Calculated properties

Formula, Symmetry, Functional, "Maximum percentage of non-O, non-H atoms lost to dissolution or gas evolution at pH 0 from 1.23 to 1.8 V [%]", "Volume of oxygen-bearing solid products relative to the original volume at the maximum Pourbaix decomposition energy (pH 0, 1.23 to 1.8 V)", "max. ΔG_pbx (pH 0, 1.23 to 1.8 V) [eV atom⁻¹]"
MnSnO4, P2/c, "a Pourbaix diagram (r2SCAN+U, with tabulated energies of ions and oxides)", 50, 0.6, 0.16
triclinic MnWO₅, P1̄, "a Pourbaix diagram (r2SCAN+U, with tabulated energies of ions and oxides)", 50, 0.7, 0.17
NiTa2O6, P42/mnm, "a Pourbaix diagram (r2SCAN+U, with tabulated energies of ions and oxides)", 33, 0.8, 0.09
MnTaO4, P-1, "a Pourbaix diagram (r2SCAN+rVV10, with tabulated energies of ions and oxides)", 50, 0.6, 0.24